Computed values

PBEsol predicts that LiBaSrO$_{6}$I (space group R3) (remark: doubtful: the cell is unstable against strain in DFT) has a c$_{11}$ of 69.62 GPa, a c$_{12}$ of 126.6 GPa, a c$_{13}$ of 46.54 GPa, a c$_{33}$ of 179.0 GPa and a c$_{44}$ of 35.24 GPa.
SevenNet-0 (machine-learned potential) predicts that InSnF5 (space group Immm) (-1.5% biaxial strain in the (001) plane) has a mean atomic volume of 20.4 Å³ per atom.
r2SCAN gives Rb$_{3}$Ag$_{3}$Sb$_{2}$ (space group R$\bar{3}$m) a harmonic average of the effective mass of holes over crystal directions of 0.697 m_0.
PET-OMat-S (machine-learned potential) gives NbWIrO$_{9}$ (space group P3m1) a c$_{44}$ of 165.6 GPa, a Poisson's ratio ν$_{H}$ in the Hill approximation of 0.283, a longitudinal acoustic velocity (polycrystalline average) of 7.497 km/s, a v$_{t}$ (polycrystal) of 4.121 km/s and a θ$_{D}$ from elastic constants of 561.2 K.
HSE03 gives MgYInCu (space group F-43m) (on the lattice of MgYAgCu) a theoretical energy band gap of 0.00 eV.
RPA@r2SCAN predicts that KAgO2 (space group C2/m) has a formation enthalpy of -0.73 eV/atom.
r2SCAN-L predicts that BaCaIrAgN (space group Imma) has a formation enthalpy of -0.54 eV/atom.
PBEsol predicts that YAgNiB2C (space group I-4m2) (remark: without LO-TO splitting) has an ω$_{max}$(Γ) of 1395 1/cm.
r2SCAN gives SrO$_{3}$ (space group Aea2) a harmonic average of the effective mass of holes over crystal directions of 2.105 m_0.
LDA predicts that BiSeBr (space group P2$_{1}$/m) (lattice fixed to that of BiTeBr) (remark: without LO-TO splitting) has an ω$_{max}$(Γ) of 175 1/cm. Experiment gives BiSeBr (Pnma) a highest zone-centre phonon of 180 cm⁻¹ (film, Raman).
r2SCAN predicts that monoclinic BaMgB₂O₅ (space group C2, monoclinic) (remark: without LO-TO splitting) has an ω$_{max}$(Γ) of 1377 1/cm.
PBEsol gives SrBa2Br5Cl (space group Cm) a min. optical phonon freq. at Γ (imag. as negative) of 50.18 1/cm, an average ε$_{∞}$ of 3.365 and a long-wavelength refractive index n$_{∞}$ averaged over polarisation directions of 1.834.
AM05 gives KSePS (space group Cc) a formation enthalpy of -0.61 eV/atom.
PBEsol gives TiRuV$_{2}$N$_{4}$ (space group P3m1) a mean atomic volume of 10.4 Å³ per atom.
MACE-MPA-0 (machine-learned potential) gives NaLiTiTeO6 (space group R3) a polycrystalline shear modulus in the Voigt-Reuss-Hill approximation of 31.24 GPa, an E$_{VRH}$ of 77.03 GPa, a c$_{11}$ of 189.4 GPa, a c$_{12}$ of 74.44 GPa, a c$_{13}$ of 5.67 GPa and a c$_{33}$ of 37.17 GPa.
r2SCAN gives Sn3Pb5O12 (space group P1) a theoretical energy band gap of 1.12 eV.
r2SCAN+D3(BJ)-ATM predicts that wurtzite MgSe (space group P6$_{3}$mc) (remark: without LO-TO splitting) has an ω$_{max}$(Γ) of 300 1/cm.
r2SCAN+SOC predicts that Sr2ZrTiN4 (space group P4mm) has a harmonic average of the effective mass of holes over crystal directions of 0.575 m_0.
MS0 gives SrHfF$_{6}$ (space group R$\bar{3}$m) a mean atomic volume of 14.1 Å³ per atom. In experiments on SrHfF6 (P21/c), the volume is 15.94 Å³/atom (293 K, diffraction).
AM05+SOC predicts that Sn$_{7}$C (space group P$\bar{4}$3m) has a formation enthalpy of 0.41 eV/atom.
SevenNet-l3i5 (machine-learned potential) predicts that CsK$_{2}$BiF$_{6}$ (space group R3) has a bulk modulus B$_{0}$ of 23 GPa.
PBEsol gives K$_{4}$CdAs$_{2}$ (space group R$\bar{3}$m) (P = 6 GPa) a mean atomic volume of 29.7 Å³ per atom. As measured, K4CdAs2 (R-3m) at ambient pressure has a volume of 38.42 Å³/atom (diffraction).
PBEsol gives Cd$_{2}$AgSn (space group F$\bar{4}$3m) a mass per unit volume of 8.712 g cm⁻³, a mean nearest-neighbor separation of 3.035 Å, a lattice parameter a of 7.008 Å and an average of the 8 shortest interatomic distances from the Cd site of 3.035 Å.
MACE-MPA-0 (machine-learned potential) gives Sr$_{2}$ZrSnO$_{6}$ (space group C2/m) a mean atomic volume of 14.0 Å³ per atom.